First-principles data

We ran EAM (force field) on WPt5 (P-62m, hexagonal) (at 3 GPa) and found that its cell volume per atom is 15.5 Å³ per atom.

We ran PET-MAD-S 1.6 (machine-learned potential) on LiZrIrGe (F-43m, cubic) and found that its polycrystalline shear modulus in the Voigt-Reuss-Hill approximation is 54.44 GPa, its VRH-averaged elastic modulus E is 145.5 GPa, its elastic tensor component C11 is 187.4 GPa, its elastic tensor component C12 is 128.7 GPa, its elastic tensor component C44 is 82.28 GPa and its polycrystalline Poisson's ratio ν (Hill average) is 0.336.

We ran PBEsol on Pt4Pd6LiAg (I4/mmm, tetragonal) and found that its density of electronic states g(E) within roughly 0.4 eV on either side of the Fermi level is 1.255 states/eV per atom, its polycrystalline shear modulus in the Voigt-Reuss-Hill approximation is 62.16 GPa, its VRH-averaged elastic modulus E is 167.9 GPa, its elastic tensor component C11 is 240.5 GPa, its elastic tensor component C12 is 170.4 GPa and its elastic tensor component C13 is 159.8 GPa.

We ran HSE06 on HgCu2Bi (Pmmn, orthorhombic) (remark: without LO-TO splitting) and found that its highest-frequency Γ mode without LO–TO splitting is 184 cm-1.

When RhPt2Sn (P4/mmm, tetragonal) is calculated with PET-OMat-S (machine-learned potential), the lowest optical-branch frequency at the BZ center (negative for an imaginary mode) is 86.27 cm-1.

When MgScNiCu (F-43m) is calculated with PBEsol, the calculated band gap is 0.00 eV.

When wurtzite ZnTe (P63mc) is calculated with r2SCAN, the cell volume per atom is 28.6 Å³ per atom. As measured, ZnTe (P63mc) has a volume of 27.59 Å³/atom (diffraction).

We ran r2SCAN on RbLi2PBr6 (R-3, rhombohedral) and found that its E_f is -1.31 eV atom⁻¹.

We ran HSE06 on InGaAlAs3 (P3m1) and found that its calculated band gap is 1.03 eV.

When Ca2Na2SeTeF2 (P4mm) is calculated with HISS, the K0 is 45 GPa.

We ran HSE06 on Mn4C5 (I4/m, tetragonal) and found that its lowest optical-branch frequency at the BZ center (negative for an imaginary mode) is 156.2 cm-1.

We ran HSE06 on BaCaBiBr (R-3m, rhombohedral) and found that its calculated Eg^dir is 2.452 eV.

We ran HSE06 on In2Al2PAs3 (P-4m2) (+2% biaxial strain in the (110) plane) and found that its calculated band gap is 1.41 eV.

We ran PBEsol on Hf4Ge4SeS3 (I4mm, tetragonal) (remark: doubtful) and found that its density of electronic states g(E) within roughly 0.4 eV on either side of the Fermi level is 0.125 states/eV per atom.

We ran PET-OMat-S (machine-learned potential) on YScAu2Ge2 (P3m1, trigonal) and found that its E_f is -0.79 eV atom⁻¹.

When zinc aluminate spinel (Fd-3m, cubic) is calculated with PET-MAD-S 1.6 (machine-learned potential), the cell volume per atom is 9.4 Å³ per atom. Experimentally, it has a volume of 9.44 Å³/atom (diffraction).

When Hg4SSeTe2 (R3m) is calculated with Stillinger-Weber (force field), the elastic tensor component C44 is 15.23 GPa, the polycrystalline Poisson's ratio ν (Hill average) is 0.350, the speed of sound (longitudinal, polycrystalline) is 2.945 km/s, the transverse sound velocity vt of the polycrystalline aggregate is 1.415 km/s and the elastic Debye temperature θD is 152.6 K.

When Cd4SnS5 (I4/mmm) is calculated with LDA, the density of electronic states g(E) within roughly 0.2 eV on either side of the Fermi level is 0.143 states/eV per atom.

When FeTaCSe2 (P3m1, trigonal) is calculated with BEEF-vdW (remark: without LO-TO splitting), the highest-frequency Γ mode without LO–TO splitting is 610 cm-1.

When PdFe8 (I4/mmm, tetragonal) is calculated with PBEsol+SOC, the total magnetic moment per atom is 2.34 μ_B/atom.

When AgAlS2 (P63/mmc) is calculated with r2SCAN (remark: without LO-TO splitting), the highest-frequency Γ mode without LO–TO splitting is 494 cm-1.

We ran r2SCAN on TaNb3Sn2 (Amm2, orthorhombic) and found that its density of electronic states g(E) within roughly 0.2 eV on either side of the Fermi level is 0.415 states/eV per atom.

We ran PBEsol on cadmium tin nitride (CdSnN2) (I-42d, tetragonal) and found that its lowest optical-branch frequency at the BZ center (negative for an imaginary mode) is 99.59 cm-1.

We ran PET-MAD-S 1.6 (machine-learned potential) on In2AlP2As (P3m1, trigonal) and found that its elastic tensor component C44 is 28.38 GPa, its polycrystalline Poisson's ratio ν (Hill average) is 0.289, its hardness (Vickers, empirical estimate) is 4.872 GPa, its speed of sound (longitudinal, polycrystalline) is 4.971 km/s, its transverse sound velocity vt of the polycrystalline aggregate is 2.709 km/s and its elastic Debye temperature θD is 308.6 K.